{"compound": "1T-SiTe2", "system": "uniaxial strain ε = +2% along [11-20]", "lab value": "unstrained SiTe2 (phase not stated): density 4.39 g/cm³", "method": "r2SCAN+D3(BJ)", "a [Å]": 3.761, "c lattice constant [Å]": 6.721, "ρ_calc [g/cc]": 5.622, "average nearest-neighbor distance [Å]": 2.702, "minimum distance from Si to its nearest neighbors [Å]": 2.702, "d_max from Si to its first coordination shell [Å]": 2.719}
{"compound": "Rh5Ni", "space_group": "P4/mmm", "method": "HSE06", "N(E) within ~0.2 eV of E_F [states/eV per atom]": 0.842, "Hill-averaged shear modulus G_H [GPa]": 160.7, "VRH-averaged elastic modulus E [GPa]": 404.2, "second-order elastic constant C11 [GPa]": 506.2, "second-order elastic constant C12 [GPa]": 133.3, "second-order elastic constant C13 [GPa]": 202.0}
{"compound": "ordered Sr0.5Ca1.5Ga", "space_group": "P4mm", "method": "r²SCAN", "phonon-limited basal-plane resistivity at 300 K [μΩ·cm]": 31.41, "phonon-limited resistivity along the c axis at 300 K [μΩ·cm]": 36.28, "electron-phonon mass enhancement parameter λ": 0.423, "electron mean free path λ (300 K) [nm]": 7.627}
{"compound": "Hf2ZrTa3Ti6", "space_group": "Cmmm", "method": "optB88-vdW", "remark": "doubtful: it includes the strain energy of another functional's geometry", "formation energy per atom [eV per atom]": 0.07}
{"compound": "GaN", "lab value": "highest zone-centre phonon 692 cm⁻¹ (300 K, inelastic x-ray scattering)", "method": "GGA-PBEsol", "remark": "without LO-TO splitting", "maximum zone-center phonon frequency (no LO-TO splitting) [1/cm]": 678}
{"compound": "MnHgCl2", "space_group": "C2/m", "method": "GGA-PBEsol", "compression modulus [GPa]": 12}
{"compound": "Be2CdHgS4", "space_group": "I-4", "method": "GGA-PBEsol", "formation energy per atom [eV per atom]": -0.72}
{"compound": "BaCaPCl", "space_group": "R3m", "method": "GGA-PBEsol", "ε_s": 15.5}
{"compound": "MgCaPt2Al2", "space_group": "P-3m1", "method": "GGA-PBEsol", "minimum optical phonon frequency ω_min at the Γ point (imaginary modes negative) [1/cm]": 70.91, "phonon-limited basal-plane resistivity at 300 K [μΩ·cm]": 11.02, "phonon-limited resistivity along the c axis at 300 K [μΩ·cm]": 36.08, "electron-phonon mass enhancement parameter λ": 0.473, "electron mean free path λ (300 K) [nm]": 8.683}
{"compound": "ordered Sn0.375Si0.125Ge0.5", "space_group": "Cm", "method": "PET-OMat-S (machine-learned potential)", "volume [Å³/atom]": 28.1}
{"compound": "GaAlB2N4", "space_group": "R3m", "system": "+0.5% (0001) biaxial strain", "method": "r²SCAN", "volume [Å³/atom]": 8.5}
{"compound": "SrHfNiAs2", "space_group": "I-4m2", "method": "PET-OMat-S (machine-learned potential)", "Hill-averaged shear modulus G_H [GPa]": 23.48, "VRH-averaged elastic modulus E [GPa]": 62.88, "second-order elastic constant C11 [GPa]": 114.8, "second-order elastic constant C12 [GPa]": 50.00, "second-order elastic constant C13 [GPa]": 46.08, "second-order elastic constant C33 [GPa]": 81.18}